Calculated properties

At the r2SCAN+rVV10 level, NbW3S7Se (space group P3m1) (at 2 GPa) shows a calculated VBM–CBM gap of 0.00 eV. According to r²SCAN, CoPtRu2Si5 (space group P3m1) has a theoretical density of 7.528 g/cm3, an avg. NN distance rNN of 2.314 angstrom, a unit cell dimension a of 3.645 angstrom, a cell parameter along the c axis of 11.43 angstrom and a ⟨dNN⟩ (Ru site, 8-fold coordination) of 2.516 angstrom. According to HSE06+D3, Sb2AsS2 (space group C2/m) (+2.25% biaxial strain in the (001) plane, other dimensions held) has a calculated VBM–CBM gap of 0.67 eV. According to N12, Ba2Bi2O5 (space group P21/c) (at 3 GPa) has a calculated direct gap Eg,dir of 2.100 eV. According to EAM (force field), Pt5Ni4Co (space group #123) (sheared by +1.8% between the [110] and [001] axes) has a ΔE vs. the undeformed cell of 1.137 meV atom⁻¹ and a shear stress τ of 1.599 GPa. At the r²SCAN level, CaPbHgO2Cl2 (space group Cm) shows a volume of 20.9 Å3/atom. At the HSE level, PbHgS2 (space group #11) shows a calculated direct gap Eg,dir of 1.453 eV and a directionally averaged hole effective mass (harmonic mean) of 0.752 m₀. At the GGA-PBEsol level, Mn4Ga (space group I4/m) shows a formation energy per atom of -0.03 eV/atom. At the AM05 level, CsRbSnI6 (space group #129) (remark: doubtful: it includes the strain energy of another functional's geometry) shows a formation energy per atom of -0.97 eV/atom. At the GGA-PBEsol level, Ta2ZnC (space group #166) (using the Mo2ZnC cell parameters) shows a DOS near EF (about ±0.2 eV) of 0.275 states/eV per atom, a Fermi velocity averaged over the Fermi surface of 3.821 10⁵ m/s, a G_VRH of 119.2 GPa, a Hill Young's modulus EH of 311.7 GPa, an elastic tensor component C11 of 472.3 GPa and an elastic tensor component C12 of 196.6 GPa. According to HSE, Cs2HfBr5I (space group #107) ((110) in-plane biaxial strain of -2%) has a calculated VBM–CBM gap of 3.75 eV. According to GGA-PBEsol, TaNb2Si2 (space group #127) ((110) in-plane biaxial strain of +1.6%) has a DOS near EF (about ±0.2 eV) of 0.619 states/eV per atom, a ΔE vs. the undeformed cell of 8.854 meV atom⁻¹ and a mean in-plane normal stress in the tension-positive convention of 5.954 GPa. At the LDA level, PtCu15 (space group #187) shows a DOS near EF (about ±0.4 eV) of 0.350 states/eV per atom. At the HSE level, PbHfS3 (space group #221) shows a calculated VBM–CBM gap of 1.38 eV. At the PET-MAD-S 1.6+D3(BJ) (machine-learned potential) level, α-tetrathiafulvalene (C6H4S4) (at 0.5 gigapascals) shows a volume of 12.8 Å3/atom. In experiments on C6H4S4 (P21/c) at ambient pressure, the volume is 14.38 Å³/atom (290 K, diffraction). At the rVV10 level, C12H10AgN12 (space group #2) shows a formation energy per atom of 0.06 eV/atom. According to r²SCAN, CuAgCdSiSe2Te2 (space group #39) has a volume of 26.8 Å3/atom. According to HSE06+D3, C4H10NO5Re (space group Pca21) (at 2 GPa) (remark: doubtful) has a directionally averaged hole effective mass (harmonic mean) of 7.619 m₀. According to GGA-PBEsol, Ca4In4AsP3 (space group #6) has a formation energy per atom of -0.68 eV/atom. At the HSE level, Fe6InGe (space group #123) (using the Fe6AlGe cell parameters) shows a calculated VBM–CBM gap of 0.00 eV. At the PET-MAD-S 1.6 (machine-learned potential) level, Ca3Mg6BiSb2As3 (space group #157) shows a volume of 26.0 Å3/atom. According to AM05, ScNbMnFe (space group #131) ((001) in-plane biaxial strain of +4.5%) has a magnetization M of 0.16 Bohr magnetons per atom. According to GGA-PBEsol, AgInS2 (space group #40) has a formation energy per atom of -0.39 eV/atom. According to WC, Ca4Bi2O (space group I4/mmm) (+1.5% uniaxial strain along [100]) has a directionally averaged hole effective mass (harmonic mean) of 0.170 m₀, a ΔE vs. the undeformed cell of 1.626 meV atom⁻¹ and a stress along the uniaxial loading direction (positive for tension) of 1.325 GPa. At the HSE06+D3 level, C4H12Br6O4Ta2 (space group P-1) (-1.5% biaxial strain in the (001) plane) shows a unit cell dimension a of 6.532 angstrom, a b of 7.147 angstrom, a cell parameter along the c axis of 9.549 angstrom, a theoretical density of 3.820 g/cm3, an avg. NN distance rNN of 1.491 angstrom and a distance from tantalum to the closest atom in its first coordination shell of 1.812 angstrom. In experiments on C4H12Br6O4Ta2 (P-1), a = 6.51, b = 7.174, c = 9.206 Å (100 K, X-ray diffraction, on the paper's own axes). At the GGA-PBEsol level, Zn3STe2 (space group Imm2) shows a lowest optical phonon frequency at Γ (imaginary shown as negative) of 54.44 cm^-1. According to GGA-PBEsol, LiFeC2O6 (space group #148) (remark: not the ground state) has a volume of 9.2 Å3/atom. At the WC level, LaInSeTe (space group #160) shows a directionally averaged hole effective mass (harmonic mean) of 0.273 m₀. At the HSE level, UBi (space group Pm-3m) shows a magnetization M of 1.60 Bohr magnetons per atom. According to r2SCAN+rVV10, Ba2CrNbO6 (space group #225) (+1.6% [111] uniaxial strain, lateral dimensions fixed) (remark: not the ground state) has a largest local magnetic moment (spin contribution) of 2.768 Bohr magnetons. At the WC level, Mo3Ru2Ni (space group #187) shows a DOS near EF (about ±0.2 eV) of 0.879 states/eV per atom. According to N12, Sn2PbCdSe4 (space group #65) has a G_VRH of 22.91 GPa, a Hill Young's modulus EH of 59.96 GPa, a Poisson's ratio νH in the Hill approximation of 0.308, an isotropic aggregate VP of 3.457 km s⁻¹, a polycrystalline transverse sound velocity of 1.820 km s⁻¹ and a Debye temperature from elastic constants of 204.0 K.